Simulation summary

DFT-r2SCAN gives CsCu2F5 (P21/c) a volume of 15 Å³/atom. Experimentally, it has a volume of 15.53 Å³/atom (293 K, diffraction).
r²SCAN+rVV10 predicts that C24H30O18P6Tb2 (P-1) has a nearest neighbours (H–O) of 0.99 Å, a nearest neighbours (H–C) of 1.08 Å, a nearest neighbours (C–C) of 1.39 Å, a nearest neighbours (P–O) of 1.51 Å and a nearest neighbours (Tb–O) of 2.21 Å.